Computed values

MGGAC gives Cd4MgO5 (I-4) a computed E_gap of 0.8 eV.
Experiment gives ZrO2 (phase not stated) a band gap of 5.8 eV. GGA-PBEsol predicts that cotunnite-type zirconium dioxide (Pnma) has a computed E_gap of 2.8 eV.
In the lab, unstrained Mg2SiO4 (forsterite, olivine, Pnma) shows a band gap of 8.8 eV (approximate). optB88-vdW predicts that magnesium orthosilicate (P-3m1) (+2.4% uniaxial deformation along [11-20]) has a computed E_gap of 4.8 eV.
WC predicts that InCaI3 (Cmcm) has a computed E_gap of 2.8 eV.
In experiments on CuBiSeO (ZrSiCuAs type, P4/nmm) at ambient pressure, the band gap is 0.8 eV (indirect). r²SCAN predicts that CuBiSeO (P4/nmm) (at p = 3 GPa) has a computed E_gap of 0.7 eV.
HSE predicts that AuPt2Hf (I4/mmm) ((001) biaxial strain, ε = +0.5%) has a computed E_gap of 0.0 eV.
r²SCAN predicts that CaBaLi2As2 (P-3m1) has a computed E_gap of 0.9 eV.
HSE predicts that In2MgCu2Se5 (Cm) has a computed E_gap of 0.9 eV.
DSH gives Ag2Ba2S2Se (C2/m) ((001) biaxial strain, ε = +1.5%) a computed E_gap of 2.5 eV.
As measured, CuGeO3 (Pmma) has a band gap of 3.5 eV (orthorhombic chain germanate, optical absorption). HSE03 predicts that orthorhombic copper germanate (Pmma) (remark: not the ground state) has a computed E_gap of 3.1 eV.
HSE predicts that MgTiF6 (Fm-3m) (on the lattice of MgZrF6) has a computed E_gap of 6.6 eV.
HSE gives AlGaIn2Se4 (C2) ((001) biaxial strain, ε = +3%) a computed E_gap of 2.0 eV.
r²SCAN predicts that YGe3 (Cmcm) (+1% uniaxial deformation along [010]) has a computed E_gap of 0.0 eV.
r²SCAN gives PbGeO4 (I41md) a computed E_gap of 0.4 eV.
HISS predicts that AlGa3PN3 (Pm) (+0.8% uniaxial deformation along [100]) has a computed E_gap of 1.3 eV.
GGA-PBEsol gives Al2GaP3 (Imm2) (at p = 4 GPa) a computed E_gap of 1.4 eV.
sX-LDA gives Mg2Ge2PBiAs2 (C2) a computed E_gap of 0.7 eV.
DD-RSH-CAM predicts that HRhS2 (Pmn21) (+2% biaxial (010) strain at constant perpendicular cell length) (remark: doubtful: the k-points may have missed a band edge, or a crossing of bands) has a computed E_gap of 1.5 eV.
r²SCAN predicts that CuNi2Y2 (Immm) has a computed E_gap of 0.0 eV.
HSE predicts that GaNaSe2 (I-42d) has a computed E_gap of 2.8 eV.
HSE gives BaPdPt2O6 (Cmmm) (on the lattice of SrPdPt2O6) (remark: doubtful) a computed E_gap of 1.0 eV.
DD-r²SCANH predicts that ZrHfN2O (I4mm) has a computed E_gap of 3.4 eV.
As measured, unstrained MoN (P63mc) has a band gap of 0 eV (a metal, no gap). HSE gives molybdenum mononitride (P63/mmc) (+2.4% biaxial (10-10) strain at constant perpendicular cell length) a computed E_gap of 0.0 eV.
HSE gives ZrHf2SiO8 (I-42m) a computed E_gap of 5.9 eV.
HSE gives BeSrAsH (P3m1) a computed E_gap of 2.2 eV.
AM05 gives AuIr3 (R-3m) ((0001) biaxial strain, ε = +1%) a computed E_gap of 0.0 eV.
vdW-DF2 gives Nd2CuO4-type PdLa2O4 (using the La2CuO4 cell parameters) a computed E_gap of 0.0 eV.
HSE predicts that AlCuPt (P-3m1) has a computed E_gap of 0.0 eV.
PBEsol+D3 predicts that AgTeF6 (Fm-3m) ((111) biaxial strain, ε = +0.8%) has a computed E_gap of 0.0 eV.
LDA (VWN) gives HfPtSi (P63mc) a computed E_gap of 0.0 eV.
vdW-DF2 gives LaAuGa3 (I4mm) (on the lattice of LaNiGa3) a computed E_gap of 0.0 eV.
LDA predicts that AlIn3As2Sb2 (Pmm2) (+3% axial strain along [010] at fixed cross-section) has a computed E_gap of 0.0 eV.